First-principles data

We ran DFT (PBEsol) on TiNi$_7$ [P$\bar{6}$m2, hexagonal] (in the VNi$_7$ lattice) (remark: doubtful) and found that its density of states within about 0.2 eV of the Fermi energy is 1.485 states/eV per atom and its spin polarization near the Fermi level is -42.45 %.
We ran TM on HfFe2Sn3 [Cmmm] and found that its density of states within about 0.2 eV of the Fermi energy is 0.764 states/eV per atom.
We ran HISS on CeFeSi$_2$ [Cmcm, orthorhombic] (remark: doubtful: the k-mesh, or the interpolation on it, may be too coarse) and found that its density of states within about 0.2 eV of the Fermi energy is 0.579 states/eV per atom.
When cubic Mn3Ga [Fm-3m] is calculated with r2SCAN meta-GGA, the density of states within about 0.2 eV of the Fermi energy is 0.613 states/eV per atom, the mean Fermi speed is 3.879 10⁵ m/s, the spin polarization near the Fermi level is -9.22 % and the largest single-site spin moment (m$_{max}$) is 3.685 μB. When Mn3Ga (I4/mmm) is measured, the ordered moment is 3 μB (powder, for Mn, neutron diffraction).